compound; symmetry; system; theory; calculated least direct gap [eV]; lab value
Si; -; -; PBE0; 3.96; smallest direct gap 3.35 eV (diamond structure, at Gamma point)
M'-YTaO4; P2/c; on the r2SCAN structure; DD-RSH-CAM with spin-orbit coupling; 7.36; YTaO4 (C2/c): optical gap 5.0 eV (single crystal, absorption edge from Tauc plots of polarized transmittance)
orthorhombic SiS2; -; -; HSE06+D3; 4.24; -
spinel CdCr2Se4; Fd-3m, #227; -; B3LYP; 1.95; band gap 1.3 eV (300 K)